formula; space group; case; method; remark; result; observed
monoclinic Mn2CuAuSb2; Cm; +1% [001] uniaxial strain, lateral dimensions fixed; PBE; -; "⟨dNN⟩ 2.669 Å; smallest first-neighbour distance of manganese 2.646 Å; maximum distance from Mn to its first-shell neighbors 3.293 Å"; -
cubic TiAgCs2F6; Fm-3m; under an applied pressure of 3 GPa; PBEsol; -; volume 16.4 Å3/atom; -
Co3In2S2; R-3m; -; PBEsol; -; volume 15.1 Å3/atom; volume = 15.93 Å³/atom (diffraction)
YAgTe2; P-421m; +2% uniaxial strain along [110]; PBEsol; doubtful; "average high-frequency dielectric constant 12.08; orientationally averaged refractive index in the long-wavelength limit 3.475"; -
thortveitite-type Mg2As2O7; C2/m; +3% biaxial strain in the (010) plane, other dimensions held; PBE; without LO-TO splitting; ω_max(Γ) 881 cm^-1; unstrained Mg2As2O7 (C2/m): highest zone-centre phonon = 1006 cm⁻¹ (powder, highest infrared absorption maximum)
trigonal ZnBeO2; P3m1; -; HSE06; -; theoretical Eg 3.79 eV; -
rock-salt GaTe; Fm-3m; -; LDA; -; "electronic density of states at the Fermi level N(EF) 0.375 states/eV per atom; avg. Fermi velocity vF 12.10 10⁵ m/s"; -
monoclinic AlIn3Cu4O8; C2/m; -1.5% (001) biaxial strain; SevenNet-l3i5 (machine-learned potential); -; "strain energy Es 4.406 meV atom⁻¹; mean in-plane normal stress in the tension-positive convention -3.558 GPa"; -
hexagonal SnAgAu2; P-6m2; -; r²SCAN; doubtful: it includes the strain energy of another functional's geometry; ΔHf 0.01 eV per atom; -
monoclinic GaInN2; Cm; -1.5% [010] uniaxial strain; SevenNet-l3i5 (machine-learned potential); -; volume 13.8 Å3/atom; -
cubic AlMn3Ir4; Im-3m; -; PBEsol; -; net magnetization 1.49 μB per atom; -
Mo2Si5C7; R3m; +3% biaxial strain in the (0001) plane; PBEsol; -; "mean density of states in a window of roughly ±0.4 eV centred on EF 0.258 states/eV per atom; strain energy Es 26.15 meV atom⁻¹; mean in-plane normal stress in the tension-positive convention 12.38 GPa"; -